PET-OMat-S (machine-learned potential) run on Ta2ZrN3 in P-62c finished: ΔHf = -1.31 eV/atom
GGA-PBEsol run on Cd2HgS2Te in P3m1, No. 156 finished: Voigt–Reuss–Hill shear modulus = 14.81 GPa, aggregate Young's modulus Y (VRH) = 40.55 GPa, elastic tensor component C11 = 76.00 GPa, elastic tensor component C12 = 41.24 GPa, elastic tensor component C13 = 36.32 GPa, elastic tensor component C33 = 84.95 GPa
vdW-DF-cx run on CsTl2NbSe4 in I-42m, No. 121 (remark: doubtful) finished: CBM effective mass = 1.07 mₑ
HSE run on cubic BaSi2, +1.5% [001] uniaxial strain, lateral dimensions fixed finished: calculated smallest direct gap = 0.369 eV, strain energy Es = 1.651 meV/atom, σ (uniaxial, tension positive) = 1.374 GPa [lab value: BaSi2 (Pnma): smallest direct gap = 1.39 eV (film, 500 nm, 295 K, direct absorption edge from photocurrent spectrum)]
PBEsol+D3(BJ) run on MgZn4HgO6 in C2, No. 5 finished: ΔHf = -1.41 eV/atom
LDA run on beta-InSe in P6_3/mmc, No. 194, +2% [1-100] uniaxial strain, lateral dimensions fixed finished: calculated bandgap energy = 0.15 eV [lab value: unstrained InSe (P63/mmc): band gap = 1.34 eV (single crystal, 17 K, optical absorption edge)]
HSEsol run on TiNbRu3Ga in Amm2, +3% uniaxial strain along [001] finished: volume = 14.3 Å3/atom
r²SCAN run on Ta2PtTi3 in R-3m, No. 166 (remark: without LO-TO splitting) finished: highest optical phonon frequency at Γ = 425 cm⁻¹
HSE run on Li2GeSSe2 in Cmc2_1, No. 36 (remark: without LO-TO splitting) finished: highest optical phonon frequency at Γ = 361 cm⁻¹
GGA-PBEsol run on K2Li4BiSb in Pmm2 (remark: doubtful) finished: one-third of the trace of the high-frequency dielectric tensor = 7.468, directionally averaged long-wavelength refractive index = 2.733
HSE run on Mg2Cd3Se5 in R3m, No. 160 finished: calculated bandgap energy = 2.07 eV
HSE run on Sb4BNAs4 in I-4, No. 82 finished: calculated bandgap energy = 0.18 eV
r²SCAN run on YZn4Ag in F-43m, No. 216 finished: ΔHf = -0.21 eV/atom
SevenNet-l3i5 (machine-learned potential) run on InGaPSb in P3m1, No. 156 finished: ΔHf = -0.21 eV/atom
PET-OMat-S (machine-learned potential) run on ZrV2N3 in P4/mmm finished: bulk elastic modulus = 244 GPa
GGA-PBEsol run on MnWF6 in R-3, No. 148 finished: volumetric mass density = 4.681 g/cm³, average nearest-neighbor distance ⟨dNN⟩ = 1.977 Å
HSE run on CsRbGa2S4 in C2, No. 5 finished: calculated bandgap energy = 4.21 eV
RPA@r2SCAN run on Cr3MoRu2 in R-3m, No. 166 finished: ΔHf = 0.16 eV/atom
HSE run on Mo2TiSi3 in Amm2, No. 38, uniaxially strained by -0.75% along [010] finished: N(E) within ~0.2 eV of EF = 0.084 states/eV per atom, strain energy Es = 0.838 meV/atom, σ (uniaxial, tension positive) = -2.563 GPa
r²SCAN run on CaGaAlSe2S2 in P21, -0.8% biaxial strain in the (010) plane finished: static dielectric constant ε0 = 9.4
GGA-PBEsol run on MgHfPtZn in F-43m, No. 216, biaxial ε∥ = +1.5%, (001) plane finished: lowest ω_opt(Γ) (< 0 if imaginary) = 93.99 cm⁻¹
GGA-PBEsol run on Ca2AuAs in R3m, No. 160 finished: elastic tensor component C44 = 17.72 GPa, ν_VRH = 0.314, vL (polycrystal) = 3.393 km s⁻¹, transverse elastic wave velocity in the polycrystal = 1.767 km s⁻¹, ΘD (elastic) = 196.1 K
r²SCAN run on CsVS2 in C2/c, No. 15 finished: volume = 31.9 Å3/atom
M06-SX run on PdIn in Pm-3m, +2% biaxial strain in the (111) plane finished: volume = 18.1 Å3/atom